Simulation summary

Measurements on PtV (P4/mmm) find a volume of 14.08 Å³/atom (diffraction). We ran MEAM (force field) on B19 PtV and found that its average volume per atom is 14.0 Å^3/atom. We ran HSE06 on CdSn₄Te₅ [I4] and found that its computed E_g is 0.00 eV. When NbAlCa₂O₆ [Fm3̄m] is calculated with SevenNet-l3i5 (machine-learned potential), the G_H is 91.57 GPa, the Hill Young's modulus E_H is 234.1 GPa, the c11 is 297.1 GPa, the c12 is 115.4 GPa, the c44 is 92.04 GPa and the ν (Hill average) is 0.278. We ran LDA on Co₃Pu [R3̄m] (+0.5% biaxial strain parallel to (0001)) (remark: doubtful) and found that its electronic density of states near the Fermi level (within about 0.4 eV) is 2.084 states/eV per atom, its spin polarization P close to the Fermi level is 67.78 % and its maximum local spin moment is 4.459 μB.